First-principles data

When Al4Zr2C5 (space group R-3m) (+1% uniaxial strain along [1-100]) is calculated with SevenNet-0 (machine-learned potential), the V/N is 12.2 Å³/atom. As measured, unstrained Al4Zr2C5 (R3m) has a volume of 11.86 Å³/atom (diffraction).

We ran MS0 on Ag2HgSnS3Se (space group Cm) (remark: doubtful: so small a gap may close between the k-points) and found that its median energy of optical excitations is 3.322 eV.

We ran r2SCAN meta-GGA on LuLaP2 (space group Imma) and found that its heat of formation is -1.75 eV per atom.

When GaNi2S3 (space group Cc) is calculated with WC, the calculated electronic band gap is 0.00 eV.